crystal; symmetry; case; theory; remark; result; observed
Sr₄SbBiO; I4mm; -; r²SCAN; -; static dielectric constant 17.7; -
Mg₃Mn₃Se₄Te₂; P3m1; -; r2SCAN+rVV10; not the ground state; "hole mass (harmonic mean over directions) 0.362 m_e; largest spin moment on one atom 4.529 μB"; -
Cd₇S₂Se₂Te₃; R3m; using the Hg₇S₂Se₂Te₃ cell parameters; PBEsol; without LO-TO splitting; highest zone-center phonon 265 cm⁻¹; -
CdSnS₂; P4/mmm; -; vdW-DF-cx; -; lowest optical phonon at the zone centre (negative if imaginary) 52.89 cm⁻¹; -
RbIrTe2; P63/mmc; -; PBEsol; doubtful: two programs disagree under PBEsol; formation energy -0.49 eV per atom; -
NiPtAg₂O₄; P2/m; uniaxially strained by -1.5% along [010]; PBEsol; -; lowest optical phonon at the zone centre (negative if imaginary) 11.96 cm⁻¹; -
CsSr₂O₆I; R3; -; BLYP+D3(BJ); -; formation energy -2.00 eV per atom; -
LaPt4Al3; R-3m; -; PBEsol; -; volume 17.4 Å³ per atom; -
ZrTi₂SSe₅; Cm; -; rVV10; -; formation energy -1.21 eV per atom; -
Sn2Ge2S3Te; Pm; -; r2SCAN+rVV10; -; "hole mass (harmonic mean over directions) 0.588 m_e; highest zone-centre vibration of the computed cell 308.2 cm⁻¹"; -
AgLiAl₂Se₄; I-4; -; PBE0+SOC; -; "shear modulus (Hill average) 19.81 GPa; Young's modulus (Hill average) 52.16 GPa; elastic constant C11 66.19 GPa; elastic constant C12 35.29 GPa; elastic constant C13 40.47 GPa; elastic constant C33 61.57 GPa"; -
LiMgP; R-3m; -; SCAN+rVV10; -; formation energy -0.90 eV per atom; -
NbNi₂Al; P4/mmm; using the NbPd₂Al cell parameters; r²SCAN; -; "resistivity times mean free path, ρλ (in the basal plane) 7.105 10⁻¹⁶ Ω m²; resistivity times mean free path, ρλ (along c) 12.32 10⁻¹⁶ Ω m²"; -
beta-MoSi2; P6222; +3.6% shear strain between [1-100] and [0001]; PBEsol; without LO-TO splitting; highest zone-center phonon 418 cm⁻¹; unstrained MoSi2 (I4/mmm): highest zone-centre phonon 440 cm⁻¹ (Raman scattering)
V2MoCr; Immm; -; r²SCAN; -; density of states within about 0.4 eV of the Fermi level 0.953 states/eV per atom; -
HfReS₂Te₂; P3m1; -; rVV10; -; lowest optical phonon at the zone centre (negative if imaginary) 20.47 cm⁻¹; -
InGaN₂; R-3m; using the ScGaN₂ cell parameters; PBEsol; without LO-TO splitting; highest zone-center phonon 621 cm⁻¹; -
TaHfInC; P-6m2; -; PBEsol; -; formation energy -0.63 eV per atom; -
SrPb3S4; R-3m; -1% uniaxial strain along [1-100]; PBEsol; doubtful; "mean electronic relative permittivity 10.88; long-wavelength refractive index (mean over directions) 3.298"; -
NaSe; P-62m; -; HSE06; -; theoretical band gap 0.00 eV; -
Nb5Pt; Cmmm; -; PBEsol; -; formation energy -0.25 eV per atom; -
Mg₂STe; P3m1; -; GLLB-SC; -; theoretical smallest direct gap 3.466 eV; -
Hf₂Ti₂AsSb; I4mm; -; optB88-vdW; -; density of states within about 0.4 eV of the Fermi level 0.633 states/eV per atom; -
Ag2CdSnS3Se; Cm; -; vdW-DF3-opt1; -; formation energy -0.38 eV per atom; -